Simulation summary

## Ta5Ge3 (No. 140)
RPBE results
mean atomic volume: 17.1 Å³ per atom

## Zn3In2S6 (P3m1)
vdW-DF3-opt2 results
mean atomic volume: 21.6 Å³ per atom
lab value: volume = 22.29 Å³/atom (diffraction)

## UN (No. 225)
MACE-MPA-0 (a learned potential that was trained on PBE), at its own relaxed structure and not DFT's results
mean atomic volume: 14.4 Å³ per atom
lab value: volume = 14.62 Å³/atom (diffraction)

## CsOH (Cmc21)
B3LYP results
mean atomic volume: 30.5 Å³ per atom

## Be4B (No. 129)
revTPSS results
mean atomic volume: 7.8 Å³ per atom
lab value: volume = 8.00 Å³/atom (diffraction)

## 1T-VSe2 (No. 164)
MS2 results
mean atomic volume: 21.8 Å³ per atom

## pyrite-type RuS2 (Pa-3)
GGA-PBE results
mean atomic volume: 15.0 Å³ per atom
lab value: volume = 14.72 Å³/atom (diffraction)

## PdSc (No. 221)
GGA-PBE results
mean atomic volume: 18.2 Å³ per atom
lab value: volume = 17.69 Å³/atom (diffraction)

## ThOSe (No. 129)
rev-vdW-DF2 results
mean atomic volume: 19.1 Å³ per atom
lab value: volume = 19.10 Å³/atom (diffraction)

## L12 Pt3Cr (No. 221)
MACE-MPA-0 (a learned potential that was trained on PBE), at its own relaxed structure and not DFT's results
mean atomic volume: 15.1 Å³ per atom
lab value: volume = 14.52 Å³/atom (diffraction)

## HfMo2 (Fd-3m)
HSE06+D3 results
mean atomic volume: 17.1 Å³ per atom
lab value: volume = 17.93 Å³/atom (diffraction)

## chalcopyrite GaCuTe2
B3LYP results
mean atomic volume: 29.2 Å³ per atom

## C14 Cr2Ti
GGA-PBE results
mean atomic volume: 13.5 Å³ per atom
lab value: volume = 14.05 Å³/atom (diffraction)

## BaV2O6·H2O (No. 19)
r²SCAN results
mean atomic volume: 13.7 Å³ per atom

## Cu12Sb4S13 (I-43m)
HSE results
mean atomic volume: 19.4 Å³ per atom
lab value: volume = 19.00 Å³/atom (295 K, diffraction)

## Ta2Sn2O7 (No. 227)
PBE+D3 results
mean atomic volume: 13.8 Å³ per atom
lab value: volume = 13.04 Å³/atom (diffraction)

## empressite (AgTe)
rVV10 results
remark: it relaxed far from the starting structure
mean atomic volume: 27.7 Å³ per atom
lab value: volume = 25.74 Å³/atom (diffraction)

## alpha-Dy2S3
B3LYP results
mean atomic volume: 22.5 Å³ per atom
lab value: volume = 21.38 Å³/atom (diffraction)

## V4Ba2Te3O18 (No. 15)
vdW-DF-cx results
mean atomic volume: 14.8 Å³ per atom
lab value: volume = 15.09 Å³/atom (293 K, diffraction)

## In2BP3O12 (P63/m)
vdW-DF3-opt2 results
mean atomic volume: 12.6 Å³ per atom
lab value: volume = 12.42 Å³/atom (293 K, diffraction)

## chalcopyrite SnZnAs2
HSEsol results
mean atomic volume: 24.7 Å³ per atom
lab value: volume = 25.04 Å³/atom (diffraction)

## tetragonal TiPbO3
GGA-PBEsol results
mean atomic volume: 12.7 Å³ per atom
lab value: volume = 12.63 Å³/atom (diffraction)

## Bi4CsTe6 (No. 12)
GGA-PBE results
mean atomic volume: 38.7 Å³ per atom
lab value: volume = 36.49 Å³/atom (293 K, diffraction)

## A15 V3Ge (Pm-3n)
rVV10 results
mean atomic volume: 13.7 Å³ per atom
lab value: volume = 13.65 Å³/atom (diffraction)